We ran PBEsol+DMFT on a neutral Pd vacancy in Pd4Ni5 (space group I4/mmm) (27-atom cell) and found that its highest long-lived on-site d-electron moment in the paramagnetic (PM) phase is 0.697 μ_B and its max. instantaneous d moment is 1.060 μ_B.

We ran PBEsol on TiTa (space group P4/mmm) and found that its heat of formation is 0.06 eV/atom.

When the (11-20) Nb$_2$CSb surface (space group R-3m) (film 11.4 angstroms in thickness) is calculated with HSE06, the calculated bandgap is 0.00 eV.

We ran PBEsol on a chromium dopant on a copper site (CrCu) in Cu$_2$CdGeTe$_4$ (space group I-42m) (1 out of 8) (remark: doubtful: the moment doesn't fit the electron count, so bands are partly filled on this k-mesh) and found that its calculated occupied-unoccupied gap is 0.000 eV.

We ran vdW-DF2 on the (11-20) Ga$_3$Al$_2$P$_2$Sb$_3$ surface (space group R3m) (film 8.3 angstroms in thickness) and found that its VBM depth below vacuum is 5.20 eV.

When the (100) surface of Sr5S4Se (space group C2/m) (18.4 Å film) is calculated with HSEsol, the electron affinity (EA) is 2.32 eV.

We ran HSE03 on the (10-10) surface of La3FeGa3Ge2 (space group P-62m) (18.5 Å film) and found that its density of states N(E) averaged over approximately E$_F$ ± 0.2 eV is 0.233 states/eV per atom.

We ran HSE06 on Mn$_3$Si$_4$ (space group I4/mmm) and found that its density of states N(E) averaged over approximately E$_F$ ± 0.4 eV is 0.190 states/eV per atom, its spin polarization P close to the Fermi level is -70.87 % and its maximum spin magnetic moment on a single atom is 1.283 μ_B.

We ran HSEsol on CoPdNi4 (space group P3m1) and found that its calculated bandgap is 0.00 eV.

We ran PBEsol on the (1 0 0) NiSnSb surface (space group Pmn2$_1$) (film 10.3 angstroms in thickness) and found that its density of states N(E) averaged over approximately E$_F$ ± 0.2 eV is 0.545 states/eV per atom.

We ran r2SCAN on TiCu$_5$Ag$_3$ (space group Imm2) and found that its heat of formation is 0.14 eV/atom.

When iron monoboride (space group I4$_1$/amd) is calculated with MACE-MPA-0 (machine-learned potential), the V/N is 7.8 Å³ per atom. Measurements on FeB (Pnma) find a volume of 8.23 Å³/atom (300 K, diffraction).

When a neutral interstitial copper atom ($\mathrm{Cu_{i}}$) in FrLiPo (space group P4/nmm) (supercell of 24 atoms) is calculated with MS-PBEl, the calculated maximum bandgap in the neighbourhood of the Fermi energy is 0.663 eV and the calculated occupied-unoccupied gap is 0.000 eV.

We ran vdW-DF2 on a neutral S vacancy in WSSe (space group Pnma) (24-atom cell, from the pure elements) (remark: doubtful: it includes the strain energy of another functional's geometry) and found that its formation energy E$_f$ is 2.68 eV.

When Nb$_4$V$_2$Mo$_3$ (space group P-3m1) is calculated with r2SCAN+SOC, the V/N is 16.1 Å³ per atom.

When the (1 1 0) Pt$_3$Ni$_2$Au surface (space group P4/mmm) (film 5.8 angstroms in thickness) is calculated with PBEsol, the ⟨d$_{NN}$⟩ is 2.589 Å, the separation of the film's two opposite outermost atomic planes is 4.239 Å and the smallest interatomic separation is 2.523 Å.